DFT results

hybrid DFT (HSE06) predicts that trigonal SrMn2Cl6 in P-31m has a bulk elastic modulus of 35 GPa.

r2SCAN+D3(BJ) predicts that Sb2SnSe5 in P1 (-1.6% biaxial strain in the (001) plane) has a mean atomic volume of 32.7 Å³ per atom.

DFT-LDA gives HfTa2W3C6 in P4mm (remark: doubtful: it includes the strain energy of another functional's geometry) an E_f of -0.30 eV/atom.

hybrid DFT (HSE06) gives triclinic ordered InAl0.5Ga0.5Se3 in P1 (at a pressure of 4 GPa) a theoretical minimum direct band gap of 1.995 eV.

DFT (r2SCAN) gives tetragonal TiTaCu2Ge4 in P4mm a ρ_ab (phonon-limited, 300 K) of 13.55 μΩ·cm, a c-axis ρ_e-ph at 300 K of 56.93 μΩ·cm, a total EPC strength λ of 0.159 and an electron mean free path λ (300 K) of 17.20 nm.

PET-OMat-S (machine-learned potential) gives tetragonal AgCd2AlO4 in I-42m a Voigt–Reuss–Hill shear modulus of 23.00 GPa, a Young's modulus E in the Hill approximation of 64.06 GPa, an elastic constant C11 of 127.4 GPa, an elastic constant C12 of 97.34 GPa, an elastic constant C13 of 88.88 GPa and an elastic constant C33 of 104.1 GPa.

DFT (PBEsol) predicts that orthorhombic platinum in Cmcm has a mean atomic volume of 15.1 Å³ per atom. Measurements on Pt (Fm-3m) find a volume of 15.08 Å³/atom (diffraction).

DFT-LDA gives monoclinic ordered Si0.25Ge0.75N in Pm a mean atomic volume of 13.5 Å³ per atom.

HISS predicts that Hf2Ta2Al3 in P6/mmm has a theoretical electronic band gap of 0.00 eV.

DFT (r2SCAN) gives orthorhombic In2H2I3Br in Fmm2 a harmonic average of the effective mass of holes over crystal directions of 0.422 m_e.

DFT-LDA predicts that orthorhombic ordered Sb1.5P1.5AsAl in Imm2 has an electronic density of states near the Fermi level (within about 0.2 eV) of 0.308 states/eV per atom.

DFT (PBEsol) gives Hf2Ti3NbN6 in P-6m2 an E_f of -1.71 eV/atom.

hybrid DFT (HSE06) gives tetragonal lithium niobate in P4mm an onset of the high-absorption region (α ≥ 10/μm) of 5.311 eV, a reflectance at 589 nm of 10.98 %, an index of refraction at 589 nm of 1.991, an optical constant k at λ = 589 nm of 0.000, an index of refraction at 193 nm of 2.965 and an optical constant k at λ = 193 nm of 0.613. In the lab, LiNbO3 (R3c) shows a refractive index of 2.3 (single crystal, birefringent).

DFT (PBEsol) gives trigonal barium disilicide (biaxial ε_∥ = -1.5%, (0001) plane) a mean atomic volume of 24.0 Å³ per atom. In the lab, unstrained BaSi2 (P-3m1) shows a volume of 25.20 Å³/atom (diffraction).

optB88-vdW gives trigonal HfSeTe in P3m1 (biaxial ε_∥ = +1%, (0001) plane) a frequency of the lowest Γ-point optical mode (negative values denote imaginary frequencies) of 85.67 cm^-1.

r2SCAN0 predicts that trigonal Na2InScS4 in P-3m1 has a theoretical electronic band gap of 3.80 eV.